Compound  Symmetry  System  Functional  Remark  Result  lab value
PbSi2N4  I-42d  -  GFN1-xTB (tight binding)  -  elastic tensor component C33 196.5 GPa; elastic tensor component C44 79.53 GPa; ν_H 0.294; v_L (polycrystal) 6.053 km s⁻¹; polycrystalline shear wave velocity 3.270 km s⁻¹; θ_D from elastic constants 467.8 K  -
stannous selenide  P6_3/mmc, no. 194  -  PET-OMat-S (machine-learned potential)  -  lowest optical-branch frequency at the BZ center (negative for an imaginary mode) -60.83 cm^-1  -
trigonal elemental selenium  P3_121, no. 152  +3% isotropic strain within the (0001) plane  r2SCAN+D3(BJ)  -  calculated E_g (direct) 1.567 eV  unstrained Se (P3221): smallest direct gap 1.95 eV (at an unstated temperature)
InGa3Al2N6  Cm, no. 8  +3% isotropic strain within the (010) plane  DFT-PBEsol  -  m_e* 0.17 m_0  -
LiSbSe2  Cm, no. 8  -3% isotropic strain within the (001) plane  DFT (LDA)  -  cell length a 5.448 angstrom; lattice constant b 5.446 angstrom; c-axis length 5.756 angstrom; calculated density 5.575 g/cm³; average distance from each atom to its closest neighbor 2.606 angstrom; d_min(Sb–first shell) 2.535 angstrom  -
Co2PtNi  P4/mmm, no. 123  -  DFT-PBE  -  magnetic moment per atom 1.2 μB per atom  -
Sr2RuHfO6  P4/mmm, no. 123  -  DFT-PBE  -  formation enthalpy -2.6 eV per atom  -
Sn2S3Se  P3m1, no. 156  -  PBE+D3(BJ)  doubtful  static relative permittivity 16  -
RuCoNiSi6  P3m1  -  DFT-PBE  -  volume per atom 14 Å³/atom  -
Pb2SSe  P4/mmm  -  HSE06@PBE  -  calculated electronic band gap 0.5 eV  PbS0.5Se0.5 (alloy, Fm-3m): band gap 0.33 eV (300 K)
NaCl-type sodium bromide  -  -  GW (G0W0 from PBEsol)  -  calculated E_g (direct) 6.652 eV  band gap 7.5 eV (NaCl structure)
β-carborundum  -  -  WC  -  volume per atom 11 Å³/atom  volume 10.35 Å³/atom (diffraction)